Simulation summary

Within PET-OMat-S (machine-learned potential), Bi2RuFeO6 (space group R3) (remark: not the ground state) is found to have a G_VRH of 32.93 GPa, a Young's modulus (Voigt–Reuss–Hill average) of 89.35 GPa, a C11 of 187.0 GPa, a C12 of 127.2 GPa, a C13 of 70.68 GPa and a C33 of 104.2 GPa.

TlNaNiF4 (space group I4mm, no. 107) was studied in r²SCAN, where its calculated energy gap equals 2.54 eV.

Within GGA-PBE, Y2ScInN4 (space group R3m) (remark: doubtful: it includes the strain energy of another functional's geometry) is found to have a formation energy per atom of -1.46 eV/atom.

CsPbBr3 (cesium lead tribromide) (space group Pm-3m, no. 221) (keeping the CsHgBr3 lattice) was studied in GGA-PBE, where its effective mass of electrons equals 0.16 m_0.

Within GGA-PBE, ordered Sn0.5Ge0.5Se2 (space group I-4, no. 82) ((001)-plane biaxial strain: -0.75%) is found to have a unit-cell edge length a of 6.145 Å, a cell parameter along the c axis of 10.10 Å, a calculated density of 4.416 g/cm3, an avg. NN distance rNN of 2.426 Å, a shortest bond length from Sn to its first coordination sphere of 2.587 Å and a maximum distance from Sn to its first-shell neighbors of 2.587 Å.

Within PET-MAD-S 1.6 (machine-learned potential), Ga7Te10 (space group R32) (+1% biaxial strain in the (0001) plane) is found to have an atomic volume of 32.9 Å3/atom. In the lab, unstrained Ga7Te10 (R32) shows a volume of 31.10 Å³/atom (diffraction).

Within PBE+D3(BJ)+U, Nd2O2Se (neodymium oxyselenide) (space group P-3m1, no. 164) (remark: not the ground state) is found to have a calculated energy gap of 1.89 eV.

Within vdW-DF2, NiO (space group P4/nmm) (on the lattice of SnO) is found to have a DOS within ~0.4 eV of EF of 0.909 states/eV per atom, a spin polarisation near the Fermi level of -62.68 % and a maximum atom-resolved spin moment of 1.104 μ_B. In the lab, unstrained NiO (rhombohedrally distorted rocksalt, antiferromagnetic, Fm-3m) shows an ordered moment of 1.9 μB (for Ni, 7.7 K, neutron powder diffraction).

Within GLLB-SC, Mg3Zn5O8 (space group Imm2) is found to have a calculated energy gap of 3.80 eV.

Within WC, WC-type molybdenum phosphide is found to have a DOS within ~0.2 eV of EF of 0.406 states/eV per atom and a Fermi-surface average of vF of 6.013 10⁵ m/s.

Within LDA, MgScYO4 (space group Aem2, no. 39) (P = 6 GPa) is found to have a calculated energy gap of 3.54 eV.

CsYCdSe3 (space group Cmcm) (+3.6% shear strain between [010] and [001]) was studied in GGA-PBEsol, where its hole conductivity effective mass (directional harmonic mean) equals 0.445 m_0, its strain-induced change in total energy equals 0.925 meV/atom and its shear stress component equals 0.273 GPa.

Within GGA-PBE, NdMn6Ge6 (space group P6/mmm) is found to have a formation energy per atom of -0.27 eV/atom.

RuNiGe2 (space group P4/mmm, no. 123) ((001)-plane biaxial strain: +3%) was studied in SevenNet-0 (machine-learned potential), where its lowest optical-branch frequency at the BZ center (negative for an imaginary mode) equals -71.64 1/cm.

PbHgTe2 (space group R3m, no. 160) ((0001)-plane biaxial strain: +3.6%) was studied in HSE06@PBE, where its calculated smallest direct gap equals 0.876 eV.

SrCaHfAlO6 (space group F-43m) (-4.5% biaxial strain in the (001) plane, other dimensions held) was studied in GGA-PBE, where its avg. NN distance rNN equals 2.008 Å, its shortest bond length from O to its first coordination sphere equals 1.791 Å and its maximum distance from O to its first-shell neighbors equals 2.047 Å.